compound	symmetry	case	theory	remark	result	expt.
Ge<sub>3</sub>SiO<sub>8</sub>	C2	V<sub>Ge</sub><sup>0</sup> defect (site 2 of 2), 24-atom cell	r²SCAN	-	mean outward shift of the defect site's first shell of neighbours -0.366 Å; largest shift of a host atom 0.705 Å	-
ZnMgSe<sub>2</sub>	-	(11-20)-oriented slab, about 8 Å thick ({110} on the underlying cubic axes), with O for the outermost Se	PBE+D3	-	theoretical smallest direct gap 1.673 eV	-
AlNbHfC	P-3m1	V<sub>Al</sub><sup>0</sup> defect, 32-atom cell	PBE	-	density of states within about 0.4 eV of the Fermi level 0.455 states/eV per atom	-
Ni<sub>6</sub>GeSi	P4/mmm	Al<sub>Ni</sub> defect (next to 8 Ni and 4 Si), 16.7% Al	r²SCAN	-	density of states within about 0.4 eV of the Fermi level 0.594 states/eV per atom	-
Ni<sub>4</sub>MoTi	C2/m	-	PBE	-	density of states within about 0.2 eV of the Fermi level 0.677 states/eV per atom	-
PtFe	R-3m	-	PBE	-	density 14.74 g/cm³; mean distance to the nearest neighbour 2.697 Å; mean distance from Pt to its 12 nearest neighbours 2.714 Å	PtFe (tetraferroplatinum, P4/mmm): density 15.07 g/cm³
AlBN<sub>2</sub>	P3m1	-	HSE06@PBE	-	theoretical smallest direct gap 6.545 eV	-
In<sub>5</sub>P<sub>4</sub>As	R3m	-	SevenNet-0 (machine-learned potential)	-	shear modulus (Hill average) 27.90 GPa; Young's modulus (Hill average) 71.76 GPa; elastic constant C11 97.87 GPa; elastic constant C12 38.13 GPa; elastic constant C13 34.70 GPa; elastic constant C33 92.98 GPa	-
Al<sub>2</sub>AsSb(11-20) surface	P3m1	8.4 Å film	PBEsol	-	mean distance to the nearest neighbour 2.491 Å; distance between the film's outermost nuclei 7.225 Å; shortest distance between two atoms 2.419 Å	-
Cd<sub>4</sub>SrBaAs<sub>4</sub>	P-3m1	Ba<sub>Cd</sub><sup>0</sup> defect (site 1 of 2), 30-atom cell, from the pure elements	TPSS	doubtful: it includes the strain energy of another functional's geometry	formation energy -0.26 eV	-
BiSbSTe<sub>2</sub>	C2/m	2D form, 2 layers	PBE+D3(BJ)	-	ionization energy 4.91 eV	-
iron palladium (FePd)	R-3m	(11-20)-oriented surface, 8.0 Å film	LDA	-	net magnetic moment 1.64 μB/atom	-
Sn<sub>2</sub>Ni<sub>3</sub>S<sub>2</sub>	R-3m	-	RPBE	-	theoretical band gap 0.00 eV	band gap 0 eV (metallic, no gap)
orthorhombic barium dichloride	-	-	PBE+D3	doubtful: it includes the strain energy of another functional's geometry	formation energy -2.69 eV/atom	formation enthalpy -858.6 kJ/mol
rock-salt scandium(III) nitride	Fm-3m	V<sub>Sc</sub><sup>0</sup> defect, 32-atom cell	optB88-vdW	-	net spin moment of the cell 0.997 μB; largest spin moment on one atom 0.102 μB	-
Nb<sub>3</sub>HfS<sub>8</sub>	P-3m1	2D form, 2 layers	PBE	-	work function 5.40 eV	-